TiAl2 (space group Cmmm) by PET-OMAD-S (machine-learned potential) → lowest q = 0 optical phonon frequency ν_opt (minus sign if imaginary) 213.6 cm^-1
Ga4TeSeS2 (space group P3m1, trigonal), -0.8% biaxial strain in the (0001) plane by PBE+D3(BJ) (remark: doubtful: the gap is so narrow that the bands may be inverted) → directionally averaged hole effective mass (harmonic mean) 0.246 mₑ
Pb4SSeTe2 (space group C2/m, monoclinic), -0.75% uniaxial strain along [100] by rev-vdW-DF2 (remark: doubtful) → effective mass of electrons 0.13 mₑ
NaSrIn3P4 (space group P-43m, cubic), +2% biaxial strain in the (001) plane by HSE06 → calculated minimum direct band gap 0.798 eV
YPtSb (space group F-43m), -1% biaxial strain in the (001) plane by r²SCAN+SOC → calculated energy gap 0.33 eV [experimental value: unstrained YPtSb (F-43m): band gap 0.16 eV (high-temperature resistivity)]
ordered Mg0.5Cd0.5Cl2, 2D slab by PBE → ΔHf -1.49 eV per atom
Hf3Zr2TiN6 (space group Cm), +0.5% uniaxial strain along [100] by MACE-MPA-0 (machine-learned potential) → V/N 11.6 Å^3/atom
Pb11Bi (space group Pmm2, orthorhombic), +0.8% uniaxial strain along [001] by optB88-vdW → calculated energy gap 0.00 eV
hcp Al (space group P63/mmc, hexagonal), +4.5% shear strain between [1-100] and [11-20] by PBEsol (remark: without LO-TO splitting) → highest Γ-point phonon frequency 318 cm^-1
FePd6Au (space group P4/mmm, tetragonal) by PBEsol → average DOS within approximately ±0.2 eV of the Fermi level 1.000 states/eV per atom, near-EF spin polarization -27.71 %, highest spin moment of any atom 3.357 μ_B
Ba2CaWO6 (space group Fm-3m), +1.6% biaxial strain in the (001) plane, other dimensions held by PBEsol (remark: doubtful) → directionally averaged hole effective mass (harmonic mean) 1.712 mₑ, E(ε) − E(0) 6.322 meV per atom
hexagonal Cr2N by MACE-MPA-0 (machine-learned potential) → V/N 9.3 Å^3/atom [experimental value: volume 9.97 Å³/atom (diffraction)]
GeGa2Te4 (space group R-3m, rhombohedral), on the lattice of GeIn2Te4 by PBEsol → mean nearest-neighbor separation 2.857 Å, avg. NN distance at the Ga site (6 neighbors) 2.946 Å
TiTaO4 (space group Cmmm, orthorhombic), on the lattice of TiVO4 by PBEsol → average DOS within approximately ±0.2 eV of the Fermi level 0.537 states/eV per atom
GeO2 (space group Fm-3m) by rigid-ion Morse (force field) → ΔE relative to Fd-3m 698.7 meV per atom
C3Si (space group P3m1, trigonal) by PET-OMat-S (machine-learned potential) → V/N 8.2 Å^3/atom
TiCd2 (space group P63/mmc, hexagonal) by PBEsol → average DOS within approximately ±0.4 eV of the Fermi level 0.742 states/eV per atom, near-EF spin polarization -9.50 %, highest spin moment of any atom 1.017 μ_B
La2RuAlO6 (space group I4/m), +1% biaxial strain in the (001) plane by PBEsol → V/N 11.6 Å^3/atom
Si3C (space group P-4m2, tetragonal) by PBE → bulk modulus 122 GPa
ordered W0.5Mo0.5Te2 (space group Pmma, orthorhombic), -1% uniaxial strain along [001] by rVV10 → calculated minimum direct band gap 0.813 eV
GeSb2Te4 (space group I-4m2) by PBE → a 6.102 Å, c lattice constant 12.10 Å, density 6.095 g/cm³, mean nearest-neighbor separation 3.021 Å, shortest Sb–X distance (X in the first shell) 3.051 Å, longest Sb–neighbour distance in the first coordination sphere 3.068 Å [experimental value: GeSb2Te4 (stable, layered, R-3m): density 6.467 g/cm³ (calculated from lattice parameters)]
BaSrHf2O6 (space group P4/mmm, tetragonal), at 12 GPa by LDA → calculated energy gap 3.63 eV
ordered Mg0.25Zn0.75O (space group P3m1, trigonal) by PBE+D3(BJ) → calculated energy gap 1.13 eV [experimental value: Mg0.25Zn0.75O (alloy, wurtzite, P63mc): band gap 3.8 eV (film, 300 K, optical absorption)]
NiFe (space group P-6m2, hexagonal), -2.4% uniaxial strain along [1-100], other dimensions held by PBEsol → ⟨vF⟩ 3.349 10⁵ m/s, near-EF spin polarization -38.64 %, highest spin moment of any atom 2.326 μ_B, E(ε) − E(0) 6.885 meV per atom, uniaxial stress (tension positive) -8.059 GPa [experimental value: unstrained Fe0.5Ni0.5 (alloy, Fm-3m): ordered moment 2.54 μB (single crystal, for Fe, 300 K, disordered, neutron scattering)]